When AlN (P63mc) is measured, the ionisation energy is 9.5 eV (air-exposed epitaxial film, unchanged after sputter and anneal, synchrotron ARUPS). PBEsol gives a wurtzite AlN(112̄0) slab (4.7 Å film) an ionisation energy of 5.43 eV.
PBEsol gives a L11 CuNi(112̄0) slab (4.9 Å film) a work function Φ of 4.55 eV.
When Mo (Im-3m) is measured, the vacancy formation energy is 3.2 eV (monovacancy formation enthalpy, quenching). spline MEAM (force field) predicts that a neutral single vacancy in cubic Mo [Im3̄m] (32-atom cell, from the pure elements) has a formation enthalpy of 3.00 eV.
PBE+D3(BJ) gives a tetragonal CsF₄H₂K(100) slab [I422] (11.9 Å film) (remark: doubtful: the cells may differ in a second way, such as a distortion that only some of them made, so their differences needn't come from the stated change) an ionisation energy of 7.49 eV.
PBE gives tetragonal AsGa₃P₂ [P4mm] a DOS within ~0.4 eV of E_F of 0.359 states/eV per atom.
PBEsol predicts that the (11-20) surface of Sc2Y [R-3m] (8.4 Å film) has a DOS within ~0.2 eV of E_F of 2.066 states/eV per atom.
PBE predicts that an orthorhombic Hf₂O₈TiZr(010) slab [Cmm2] (10.2 Å film) has an ionisation energy of 6.83 eV.
MACE-MPA-0+D3(BJ) (machine-learned potential) gives a trigonal AlCu₂InO₄(101̄0) slab [P3̄m1] (10.6 Å film) a γ_surf of 0.77 J/m2.
PBEsol gives orthorhombic GeO₈SiTi₂ [Immm] a cell volume per atom of 9.5 Å^3/atom.
Experiment gives Si3N4 (amorphous) an electron affinity of 2.1 eV. PBE0@PBE predicts that the (0001) surface of beta-Si3N4 [P63/m] (4.4 Å film) has an EA of 3.86 eV.
PBEsol predicts that a tetragonal GaO₆Sr₂Ta(100) slab [I4/m] (11.1 Å film) has a computed E_gap of 3.30 eV.
rev-vdW-DF2 gives a tetragonal AgGaS₂(110) slab (6.0 Å film) an ionisation energy of 6.13 eV.
WC predicts that monoclinic Fe₂NiPt₃ [P2/m] has a net magnetic moment μ of 1.29 μ_B/atom.
PET-OMAD-S (machine-learned potential) predicts that a neutral Pb-on-Sn antisite in PbSnSSe [Pmm2] (32-atom cell, from the pure elements) has a formation enthalpy of -0.20 eV.
PBE+D3(BJ) predicts that a free-standing 2D crystal of alpha-Cl₃Ti (1 layer) has a ⟨d_NN⟩ of 2.415 Å, a thickness excluding van der Waals radii of 2.825 Å and an a-axis length of 5.957 Å.
r2SCAN gives the (101) surface of KFe2As2 [I4/mmm] (3.6 Å film) (remark: doubtful: the k-mesh, or the interpolation on it, may be too coarse) a largest local spin magnetic moment μ_spin of 2.288 μ_B.
In experiments on CdS (F-43m), the volume is 24.81 Å³/atom (diffraction). PBEsol gives zinc-blende CdS [F-43m] a cell volume per atom of 24.8 Å^3/atom.
PBE gives a neutral W-on-Mo antisite in WMoGe2Si2 [Cm] (36-atom cell) a DOS within ~0.4 eV of E_F of 0.196 states/eV per atom.
r2SCAN predicts that a B2 CdGd(110) slab (5.3 Å film) has a work function Φ of 3.43 eV.
revPBE+D3 gives cubic Cd₂CsF₆Rb [Fm3̄m] a bulk modulus B_0 of 55 GPa.
PBEsol predicts that tetragonal Ba₄Cl₃F₄I [I4mm] has a cell volume per atom of 24.3 Å^3/atom.
LAK predicts that As substituting for S in GeSiS4 [I-4] (1 in 20) has a M_tot per cell of 1 μ_B and a largest local spin magnetic moment μ_spin of 0.390 μ_B.
MACE-MPA-0 (machine-learned potential) predicts that a free-standing 2D crystal of Ge₄MgO₆Sn (remark: doubtful: the cell and its end members may not have kept one structure) has a ΔE_mix vs. isostructural 2D MgSn₅O₆ and 2D MgGe₅O₆ of -0.644 meV per atom.
When O2Si (P3221) is measured, the formation enthalpy is -910.94 kJ/mol (alpha quartz). SevenNet-l3i5 (machine-learned potential) gives alpha-quartz O₂Si [P3₂21] an E_form of -2.79 eV atom⁻¹.